compound & symmetry & system & method & remark & result & observed \\
\hline
AlBe20Fe20Si19 & P4 & - & r²SCAN & - & modulus of rigidity 170 GPa; E-modulus 403 GPa & - \\
Nb4Ta17Ti2MnS16 & Pm & - & LDA & - & heat of formation -0.84 eV per atom & - \\
Cu2ZrO3 & P-1 & - & r²SCAN & - & maximum local magnetic moment 0.59 Bohr magnetons; μ_0M_s 0.00 T; absolute spin polarisation at the Fermi level 0.00 %; energy of the lowest non-ferromagnetic order relative to the ferromagnetic state -10 meV per magnetic atom & - \\
YRhZnSi & I4/mmm & - & r²SCAN & - & heat of formation -0.74 eV per atom & - \\
TiMoCo2Si2 & I-42d & (102) surface, no spin & r²SCAN+rVV10 & - & surface energy 3.07 J/m2 & - \\
GdCo & I41/amd & - & r²SCAN & not an altermagnet & current spin polarization along the optimal direction 0.00 %; largest altermagnetic band splitting 0.00 eV; avg. altermagnetic splitting ΔE_avg 0.000 eV & - \\
HfZrO4 & Cmmm & - & r²SCAN+rVV10 & - & calculated Eg^dir 4.20 eV & - \\
IrNi2Cr & P4/mmm & - & r²SCAN & - & maximum local magnetic moment 2.44 Bohr magnetons; μ_0M_s 0.37 T; absolute spin polarisation at the Fermi level 68 %; energy of the lowest non-ferromagnetic order relative to the ferromagnetic state 90 meV per magnetic atom & - \\
Al4Be15O21 & P31m & (11-21) slab & r²SCAN & may be polar & surface energy 1.81 J/m2 & - \\
Co3TcTh2 & C2/m & compare: mixture & PBEsol & - & Eg (PBEsol) 0.00 eV & - \\
tetragonal chalcocite (copper(I) sulfide) & - & - & the RPA on formation and cohesion (on r²SCAN's orbitals) & - & ACFDT-RPA formation energy -0.24 eV per atom; cohesive energy E_coh from ACFDT-RPA 3.32 eV per atom & Cu2S (phase not stated): cohesive energy 3.55 eV per atom (heats of formation); Cu2S (α): formation enthalpy -79.5 kJ/mol (298.15 K) \\
Zn2CuMnCa2Si2 & Pmmn & - & r²SCAN & - & incompressibility 66 GPa & - \\
RuMn3Sc2 & P63/mmc & - & r²SCAN & - & heat of formation -0.27 eV per atom & - \\
VAlFe2O6 & R3 & - & HSE06 & - & calculated band gap 1.97 eV & - \\
Mn2F5 & P-1 & - & r²SCAN+U & - & modulus of rigidity 30 GPa; E-modulus 78 GPa & - \\
LiMn2O3 & C2/m & - & r²SCAN+U & - & maximum local magnetic moment 3.85 Bohr magnetons; μ_0M_s 0.00 T; absolute spin polarisation at the Fermi level 0.00 %; energy of the lowest non-ferromagnetic order relative to the ferromagnetic state -35 meV per magnetic atom & - \\
CuCs5Ge2S8 & Immm & - & r²SCAN & - & volume 36.4 Å^3/atom & - \\
GeTaN3 & R-3 & - & r²SCAN & - & net magnetic moment μ 0.00 μ_B/atom & - \\
CuCo2Ge3 & P4/mmm & - & r²SCAN & - & net magnetic moment μ 0.00 μ_B/atom & - \\
chromium titanium aluminum carbide (TiCr2AlC2) & P63/mmc & - & r²SCAN & - & heat of formation -0.43 eV per atom & - \\
BaSrY2S5 & P21/m & - & r²SCAN & - & mass density 3.86 g/cm3; E_hull (compound itself excluded from the hull) 78 meV atom⁻¹; atomization energy per atom 5.39 eV per atom & - \\
CdI2-type cobalt dioxide & - & - & r²SCAN+U & - & volume 10.5 Å^3/atom & CoO2 (Cm): volume 10.12 Å³/atom (diffraction) \\
CaAg4O3 & P63/mmc & - & r²SCAN & - & volume 14.3 Å^3/atom & - \\
NaPb3PmO5 & P21/m & - & r²SCAN & 4f levels left out & calculated band gap 1.94 eV & - \\
AlCo2Ge & P-6m2 & - & r²SCAN & - & heat of formation -0.08 eV per atom & - \\
Zr6SnSi2 & P4/mbm & - & r²SCAN & - & net magnetic moment μ 0.00 μ_B/atom & - \\
Hf6Ga5N10 & P3m1 & - & r²SCAN & - & net magnetic moment μ 0.00 μ_B/atom & - \\
SnRu3 & Pmmn & - & r²SCAN & - & mass density 11.63 g/cm3; atomization energy per atom 5.40 eV per atom; DOS at the Fermi level 0.859 per eV per atom & - \\
CaCN2 & Pnnm & - & r²SCAN & - & net magnetic moment μ 0.00 μ_B/atom & - \\
ScGeNbO6 & Pnc2 & - & r²SCAN & - & mass density 5.25 g/cm3; E_hull (compound itself excluded from the hull) 65 meV atom⁻¹; atomization energy per atom 6.27 eV per atom & - \\
Y2GeTe4 & Cm & - & r²SCAN+rVV10 & - & mass density 5.56 g/cm3; E_hull (compound itself excluded from the hull) 24 meV atom⁻¹; atomization energy per atom 4.45 eV per atom & - \\
Pd3Ni2Co11 & Pm-3m & - & r²SCAN & - & maximum local magnetic moment 2.13 Bohr magnetons; μ_0M_s 1.48 T; absolute spin polarisation at the Fermi level 66 % & - \\